Within DFT-PBEsol, Co3NiSi8 [Cmmm] (+1.6% biaxial strain in the (001) plane, other dimensions held) is found to have a density of states within about 0.4 eV of the Fermi level of 0.273 states/eV per atom, an energy relative to the unstrained cell of 8.430 meV/atom and a mean in-plane stress, positive in tension of 6.498 GPa. monoclinic Ca$_{4}$BiNbS$_{8}$ [C2/m] was studied in r²SCAN+SOC (remark: doubtful: it includes the strain energy of another functional's geometry), where its formation energy equals -1.47 eV/atom. trigonal Ta$_{2}$WMoSe$_{8}$ [P3m1] ((0001) biaxial strain, ε = -1.5%) was studied in r²SCAN+rVV10, where its density of states within about 0.4 eV of the Fermi level equals 0.342 states/eV per atom. In the lab, FeWO4 (P2/c) shows a = 4.742, b = 5.722, c = 4.971 Å (synchrotron powder XRD, on the paper's own axes). In the lab, unstrained FeWO4 (ferberite, P2/c) shows a density of 7.51 g/cm³ (298 K). ferberite (FeWO4) [P2/c] (+2% uniaxial strain along [001]) was studied in DFT-PBEsol, where its lattice constant a equals 4.614 Å, its lattice constant b equals 5.625 Å, its lattice constant c equals 5.028 Å, its density equals 7.728 g/cm³, its mean distance to the nearest neighbour equals 1.900 Å and its shortest distance from W to its first shell of neighbours equals 1.825 Å.